formula	symmetry	functional	result	measured
Cu₃O₂	R3̄m	HSE06	sizes of the largest moments within atomic spheres (Cu) 0.31 μB	-
pyrochlore V₂Lu₂O₇	-	HSE06	sizes of the largest moments within atomic spheres (V) 0.82 μB	ordered moment 0.95 μB (powder, for V, 5 K, SQUID saturation moment per V)
CrTi₃Sb₂P₆O₂₄	P1	HSE06	sizes of the largest moments within atomic spheres (Cr) 2.38 μB; sizes of the largest moments within atomic spheres (Ti) 0.71 μB; sizes of the largest moments within atomic spheres (Sb) 0.36 μB	-
ScNi₂SbO₆	R3	HSE06	sizes of the largest moments within atomic spheres (Ni) 1.70 μB	ordered moment 1.72 μB (for Ni, 4 K, neutron powder diffraction)
CeSrI₄	C2/c	HSE06	sizes of the largest moments within atomic spheres (Ce) 1.05 μB	-
CoBaCl₄	I4₁/amd	HSE06	sizes of the largest moments within atomic spheres (Co) 2.60 μB	-
FeRb₄SbCl₁₂	P4/mmm	HSE06	sizes of the largest moments within atomic spheres (Fe) 4.12 μB	-
Tl₂Co(SO₄)₂·6H₂O Tutton salt	-	HSE06	sizes of the largest moments within atomic spheres (Co) 2.65 μB	-
VMnCa₂O₆	P2₁/m	HSE06	sizes of the largest moments within atomic spheres (Mn) 3.24 μB	-
TiPaCr₂O₈	I4̄m2	HSE06	sizes of the largest moments within atomic spheres (Cr) 2.25 μB	-
Pa₃CeK₄N₈	R3̄m	HSE06	sizes of the largest moments within atomic spheres (N) 0.14 μB; sizes of the largest moments within atomic spheres (Ce) 0.13 μB	-
CrSrCs₂I₆	C2/m	HSE06	sizes of the largest moments within atomic spheres (Cr) 3.74 μB	-
VTl₂F₆	C2/m	HSE06	sizes of the largest moments within atomic spheres (V) 0.78 μB	-
Ti₇Fe₉O₂₄	P1	HSE06	sizes of the largest moments within atomic spheres (Fe) 3.97 μB; sizes of the largest moments within atomic spheres (O) 0.12 μB	-
NaLiCoO3	C2/c	HSE06	sizes of the largest moments within atomic spheres (Co) 2.14 μB; sizes of the largest moments within atomic spheres (O) 0.35 μB	-
GaInNiF₆	P312	HSE06	sizes of the largest moments within atomic spheres (Ni) 1.76 μB	-
PtAgSr₂O₆	P2₁/c	HSE06	sizes of the largest moments within atomic spheres (Ag) 0.61 μB; sizes of the largest moments within atomic spheres (Pt) 0.52 μB; sizes of the largest moments within atomic spheres (O) 0.30 μB	-
Ta3Se2S4	P3m1	HSE06	sizes of the largest moments within atomic spheres (Ta) 0.44 μB	-
IrCl₆F₂	P2₁/c	HSE06	sizes of the largest moments within atomic spheres (Ir) 0.48 μB	-
Ba2InO4	I4/mmm	HSE06	sizes of the largest moments within atomic spheres (O) 0.31 μB	-
Mn₂ZnF₆	P4₂/mnm	HSE06	sizes of the largest moments within atomic spheres (Mn) 4.27 μB	-
Bi2MgInO6	R3	HSE06	sizes of the largest moments within atomic spheres (O) 0.19 μB; sizes of the largest moments within atomic spheres (Bi) 0.11 μB	-
CuKHF₆	P1	HSE06	sizes of the largest moments within atomic spheres (Cu) 0.63 μB; sizes of the largest moments within atomic spheres (F) 0.14 μB	-
CoHPO₄·H₂O	R3̄	HSE06	sizes of the largest moments within atomic spheres (Co) 2.65 μB	-